First-principles data

At the GGA-PBEsol level, Heusler Ni2MnSb (Fm-3m) shows a density of states within about 0.2 eV of the Fermi energy of 0.544 states/eV per atom, a ⟨v$_{F}$⟩ of 4.596 10⁵ m/s, a spin polarization P close to the Fermi level of -9.85 % and a maximum atom-resolved spin moment of 3.479 μB. At the GGA-PBEsol level, a freestanding sheet of WTe$_{2}$ (+3% uniaxial strain in its plane, at right angles to a shortest lattice vector, other dimensions held) shows a computed bandgap of 0.00 eV. At the r²SCAN+D3(BJ) level, Zn$_{3}$S$_{2}$Se (P3m1) (P3m1 order with 33% unlike pairs) (remark: doubtful: it includes the strain energy of another functional's geometry) shows a formation enthalpy of -0.96 eV atom⁻¹. At the PET-OMAD-S (machine-learned potential) level, TaNb3N4 (P3m1) (at 9 GPa) shows an atomic volume of 10.3 Å3/atom. According to GGA-PBEsol, BaPbHfZrO$_{6}$ (Pmmm) (-1.5% biaxial strain in the (001) plane) has a maximum first-shell bond length around lead of 2.968 Å and a relative change in the (001) interplanar spacing of 1.145 %. At the r²SCAN level, ordered Rb$_{0.5}$Na$_{0.5}$LiO (Pmn2$_{1}$) (-1.2% uniaxial strain along [001]) shows a computed minimum direct energy gap of 2.138 eV. According to GFN1-xTB (tight binding), ZrTi3O8 (C222) (+2.4% biaxial strain in the (100) plane) (remark: doubtful) has an effective mass of electrons of 1.36 m_0. According to HSE06@PBE, ordered Mg$_{0.5}$Hg$_{0.5}$S (R3m) (-3% biaxial strain in the (0001) plane) has a computed minimum direct energy gap of 1.714 eV. According to GGA-PBE, chalcopyrite CuGaSe$_{2}$ (I-42d) (at 2 GPa) (remark: without LO-TO splitting) has a maximum zone-center phonon frequency (no LO-TO splitting) of 251 cm-1. As measured, CuGaSe2 (I-42d) at ambient pressure has a highest zone-centre phonon of 257 cm⁻¹ (polarised infrared reflectivity). According to r²SCAN, NaMnO$_{2}$ (P-1) has a maximum atom-resolved spin moment of 3.631 μB. Measurements on NaMnO2 (P-1) find an ordered moment of 2.92 μB (for Mn, neutron powder diffraction). According to HSE06@PBE, GeSi7C8 (P3m1) has a computed minimum direct energy gap of 3.917 eV. At the GGA-PBEsol level, Ta$_{2}$O$_{5}$ (Cmmm) (+1% biaxial strain in the (001) plane) shows a directionally averaged hole effective mass (harmonic mean) of 2.195 m_0 and an average in-plane stress (tensile positive) of 5.627 GPa.